First-principles data

compound	space group	case	method	result	experimental value
HfZrCN	R3m	(10-14) surface	RPA, on RPBE's structures	adsorption energy of CO in the RPA -0.43 eV	-
rhombohedral Ca3O5Si	-	-	r2SCAN	volume 13.6 Å³ per atom	volume = 13.10 Å³/atom (diffraction)
AlCuSSe(010) slab	#9	-	r2SCAN	surface energy 0.53 J/m²	-
Cd2MgSe4Zn	#82	-	HSE06	computed band gap 2.23 eV	-